First-principles data

When zinc-blende GaAs (-1.5% equibiaxial strain in (111)) is calculated with HSE06@PBE, the computed direct gap E$_g$,dir is 1.238 eV. Experimentally, unstrained GaAs (F-43m) has a band gap of 1.4 eV (300 K). When Ca2PI [R-3m] (at 4 GPa) is calculated with HSE06@PBE, the computed direct gap E$_g$,dir is 2.500 eV. We ran PBE0@PBE on B2PSb [R3m] (-1.5% uniaxial strain along [0001]) and found that its computed direct gap E$_g$,dir is 2.923 eV. When ordered Hg$_{0.5}$Cd$_{0.5}$S [#156] (in the unit cell of HgZnS$_2$) is calculated with DFT (PBE), the computed direct gap E$_g$,dir is 0.364 eV. When ordered Ge$_{0.5}$Si$_{0.5}$C [#115] (+1% equibiaxial strain in (100)) is calculated with mBJ, the computed direct gap E$_g$,dir is 2.512 eV. When PbTiO$_3$ [#99] (+3% equibiaxial strain in (001)) is calculated with r²SCAN0, the computed direct gap E$_g$,dir is 3.957 eV. When wurtzite ZnS [P63mc] (-3% uniaxial strain along [0001]) is calculated with GW (G0W0@PBE), the computed direct gap E$_g$,dir is 3.533 eV. Experimentally, unstrained ZnS (2H, P63mc) has a band gap of 3.91 eV (2 K, gap at Gamma). We ran PBEsol0 on zinc-blende CdTe (pressure: 4 GPa) and found that its computed direct gap E$_g$,dir is 2.326 eV. As measured, CdTe (F-43m) at ambient pressure has a band gap of 1.56 eV (bulk). We ran DFT (LDA) on baddeleyite (ZrO$_2$) and found that its computed direct gap E$_g$,dir is 3.517 eV. When ZrO2 (P21/c) is measured, the smallest direct gap is 5.3 eV (monoclinic, electron energy loss spectroscopy). We ran LDA (VWN) on fluorite CaF$_2$ and found that its computed direct gap E$_g$,dir is 7.293 eV. In experiments on CaF2 (Fm-3m), the smallest direct gap is 12.1 eV (far-UV reflectance). We ran PBE0 on zinc-blende Si$_{0.5}$Ge$_{0.5}$ and found that its computed direct gap E$_g$,dir is 3.078 eV. When B3 AlAs is calculated with GW (G0W0@PBE), the computed direct gap E$_g$,dir is 2.970 eV. In the lab, it shows a smallest direct gap of 3.1 eV. We ran PBE0 on ScAl$_2$N$_3$ [#156] (+3% strain along the [0001] axis, no transverse cell relaxation) and found that its computed direct gap E$_g$,dir is 5.034 eV. When Rb$_2$Te [#225] (in the unit cell of Rb$_2$Se) is calculated with GW (G0W0@PBE), the computed direct gap E$_g$,dir is 4.091 eV. We ran GLLB-SC on zinc-blende GaP [#216] and found that its computed direct gap E$_g$,dir is 3.038 eV. In the lab, GaP (F-43m) shows a smallest direct gap of 2.78 eV (298 K, at zone centre). When rhombohedral GeTe is calculated with GLLB-SC, the computed direct gap E$_g$,dir is 1.138 eV. When GeC [#166] (+2.4% strain along the [0001] axis, no transverse cell relaxation) is calculated with HSE06@PBE, the computed direct gap E$_g$,dir is 2.691 eV. We ran PBE+D3 on LiI [#225] and found that its computed direct gap E$_g$,dir is 4.488 eV. Measurements on it find a band gap of 6.1 eV (NaCl structure). We ran HSE06@PBE on cubic AlP (+3% equibiaxial strain in (001)) and found that its computed direct gap E$_g$,dir is 3.697 eV. Experiment gives unstrained AlP (F-43m) a smallest direct gap of 3.62 eV (experimental value from Madelung's handbook). When ZnO [F-43m] (at 5 GPa) is calculated with GW (G0W0@PBEsol), the computed direct gap E$_g$,dir is 1.918 eV. Experimentally, ZnO (zinc blende, F-43m) at ambient pressure has a band gap of 3.27 eV. We ran GW (G0W0@PBE) on ordered AlAs$_{0.5}$Sb$_{0.5}$ [#115] (-2% equibiaxial strain in (001)) and found that its computed direct gap E$_g$,dir is 1.411 eV. When NaYS2 [R-3m] is calculated with DFT (PBEsol), the computed direct gap E$_g$,dir is 2.971 eV. We ran DFT (PBEsol) on MgZn$_2$O$_3$ [#156] (+1.5% strain along the [0001] axis, no transverse cell relaxation) and found that its computed direct gap E$_g$,dir is 1.178 eV. In the lab, MgZn2O3 (alloy, P63mc) shows a band gap of 3.99 eV (film, optical transmission). When chalcopyrite CuAlTe$_2$ is calculated with mBJ, the computed direct gap E$_g$,dir is 1.917 eV. In experiments on it, the band gap is 2.06 eV.